Simulation summary

Crystal & Space group & System & Method & Remark & Result & expt. \\
\hline
B2 BaO & - & - & r2SCAN & doubtful & mean nearest-neighbour (NN) spacing 2.873 Å; Ba-site bond length averaged over the 8 nearest neighbours 2.873 Å & - \\
Hf$_3$NbO$_8$ & #115 & -0.75% (001) biaxial strain & r2SCAN & - & lattice strain Δd/d$_0$ of the (001) planes 0.379 % & - \\
Ca$_2$HfTiO$_6$ & #87 & under uniaxial strain of +1.6% in the [100] direction & GW (G0W0@r²SCAN) & - & theoretical energy gap 4.82 eV & - \\
Sc6MnTeSe & P-62m & - & MACE-MPA-0 (machine-learned potential) & without LO-TO splitting & highest phonon wavenumber at q = 0 (without LO–TO splitting) 245 1/cm & - \\
HfTaTeSSe$_2$ & #12 & -1.6% (010) biaxial strain & r²SCAN+D3(BJ) & - & DOS near E$_F$ (about ±0.4 eV) 0.369 states/eV per atom; E$_{strain}$ 3.513 meV atom⁻¹; mean in-plane stress (negative in compression) -1.407 GPa & - \\
Al$_8$P$_5$As$_3$ & #38 & in the Al$_8$P$_5$Sb$_3$ lattice & HSE06 & - & theoretical direct band gap 2.271 eV; hole effective mass m$_h$* harmonically averaged over directions 0.293 m0; shear modulus (VRH average) 45.95 GPa; Hill Young's modulus E$_H$ 108.3 GPa; Poisson's ratio (Voigt–Reuss–Hill average) 0.179; longitudinal sound speed in the polycrystalline material 6.683 km/s & - \\
NaS$_8$ & #8 & pressurized to 1.5 GPa & PBEsol & - & DOS near E$_F$ (about ±0.2 eV) 0.223 states/eV per atom & - \\
In$_7$Te$_{10}$ & #155 & pressurized to 3 GPa & r2SCAN & - & length of lattice vector a 14.56 Å; lattice parameter c 18.66 Å; ρ 6.048 g/cm^3; mean nearest-neighbour (NN) spacing 2.755 Å; minimum first-shell distance around Te 2.716 Å; d$_{max}$ from Te to its first coordination shell 2.847 Å & In7Te10 (R32) at ambient pressure: a = 14.873, c = 18.91 Å (diffraction) \\
V$_2$Ni$_{12}$Si$_7$ & #147 & - & HSEsol & - & magnetic moment 0.28 μB/atom & - \\
InAlPSb & #11 & +1% (001) biaxial strain & r2SCAN & - & DOS near E$_F$ (about ±0.2 eV) 0.285 states/eV per atom; E$_{strain}$ 1.203 meV atom⁻¹; mean in-plane stress (negative in compression) 0.865 GPa & - \\
FePtPd$_2$ & #156 & ↑↑ spin arrangement & optB86b-vdW & - & DOS near E$_F$ (about ±0.4 eV) 1.008 states/eV per atom; spin polarization around the Fermi energy -10.26 %; maximum spin magnetic moment on a single atom 2.916 μ_B & - \\
L10 FeNi & P4/mmm & -1.2% uniaxial strain along [001] & PET-OMat-S (machine-learned potential) & - & cell volume per atom 11.2 Å³/atom & unstrained FeNi (P4/mmm): volume 11.49 Å³/atom (diffraction) \\
BaSn$_2$Te$_3$ & #164 & - & PBE0 & - & theoretical direct band gap 1.364 eV & - \\
GdSc$_2$ZnN & #123 & - & MACE-MPA-0 (machine-learned potential) & - & incompressibility 97 GPa & - \\
Sc$_2$GaF$_9$ & #164 & uniaxial ε_[0001] = -3.6%, ε$_⊥$ = 0 & r2SCAN & doubtful & hole effective mass m$_h$* harmonically averaged over directions 3.071 m0 & - \\
TaSn$_3$SSe$_7$ & #156 & - & SCAN+rVV10 & - & E$_{form}$ -0.45 eV atom⁻¹ & - \\
Y$_2$Si$_2$O$_7$ & #11 & - & r2SCAN & - & electron effective mass m* 0.49 m0 & - \\
r-BN & - & under +3% shear between [1$\bar{1}$00] and [11$\bar{2}$0] & HSE06 & - & theoretical direct band gap 6.108 eV & BN (hexagonal (h-BN), P63/mmc): smallest direct gap 6.45 eV (film, doped, 300 K, photocurrent excitation spectroscopy) \\
Al2O3 & C2/m & - & PET-MAD-S 1.6 (machine-learned potential) & - & cell volume per atom 9.1 Å³/atom & Al2O3 (R-3c): volume 8.50 Å³/atom (diffraction) \\
Y$_2$MnNi$_4$Sb$_3$ & #115 & - & PBEsol & - & cell volume per atom 17.6 Å³/atom & - \\
HfZr$_2$N$_3$ & #11 & - & MACE-MPA-0 (machine-learned potential) & - & cell volume per atom 12.0 Å³/atom & - \\
HfZr2N & Cmc21 & -1.5% biaxial strain in the (010) plane & v2-sregTM & - & DOS near E$_F$ (about ±0.2 eV) 0.669 states/eV per atom & - \\
B4NP2As & P3m1 & at 2.5 GPa & r²SCAN0 & - & theoretical direct band gap 1.410 eV & - \\
Na2MnI6 & Fm-3m & - & optB86b-vdW & - & magnetic moment 0.35 μB/atom & - \\